Calculated properties

compound  space group  case  functional  remark  volume [Å³/atom]  expt.
In5P4Sb  No. 119  +2% [100] uniaxial strain  GFN1-xTB (tight binding)  -  28.1  -
hcp Li  -  -  MEAM (force field)  -  21.3  volume = 21.34 Å³/atom (78 K, diffraction)
Al2Ga3InN6  No. 8  -2% [100] uniaxial strain  MACE-MPA-0 (machine-learned potential)  -  11.9  -
TaVO4  No. 119  ↑↓↑↓ spin stacking of (001) planes  PBEsol  -  12.1  -
PTaO4  Cmcm  -  r2SCAN+D3(BJ)-ATM  -  10.9  -
ZnCdTe2  P3m1  -  PET-OMat-S (machine-learned potential)  -  32.9  -
HfZrGe2O8  P2  -  PET-OMAD-S (machine-learned potential)  -  10.7  -
VAg4O4  No. 82  +1% biaxial strain parallel to (100)  PET-OMat-S (machine-learned potential)  -  15.5  -
CdHgPtGd  No. 216  -  PBE  -  21.9  -
AlCl3  No. 12  +2.4% biaxial strain parallel to (001)  PBE+D3  -  23.6  unstrained AlCl3 (C2/m): volume = 22.09 Å³/atom (diffraction)
In6P2As3Sb  Cm  -  PBE  -  30.0  -
Cu7Al2Ga2  P-6m2  -  PET-MAD-S 1.6 (machine-learned potential)  -  13.1  -
Al3Cu  No. 166  -  EAM (force field)  -  14.4  -
BiAsPI  No. 156  under an applied pressure of 1 GPa  PBEsol  -  25.6  -
InAg  No. 123  -  SevenNet-l3i5 (machine-learned potential)  doubtful: it relaxed to a cell whose proportions differ from the given one's by over 8%  21.3  -
SiGe  Iba2  +2.4% biaxial strain in the (001) plane  MACE-MPA-0 (machine-learned potential)  -  20.5  -
Ni6Ir2GeSi7  No. 6  -  SevenNet-l3i5 (machine-learned potential)  -  13.0  -
MoW2HfO8  No. 10  -  r2SCAN  -  11.5  -
Lu2CdS4 thiospinel  -  -  PET-OMAD-S (machine-learned potential)  -  23.5  volume = 23.41 Å³/atom (diffraction)
Zn4S3Te  No. 8  -  SevenNet-0 (machine-learned potential)  -  22.5  -
KLaSn2O6  P4/mmm  +2% uniaxial strain along [001]  CHGNet 0.3.0+D3(BJ) (machine-learned potential)  -  13.8  -
AlLuO3  P3m1  -  r2SCAN  -  11.7  -
VTaTiSi6  No. 3  -  LDA  -  13.3  -
SnHfS4  No. 123  under an applied pressure of 1 GPa  MACE-MPA-0 (machine-learned potential)  -  20.8  -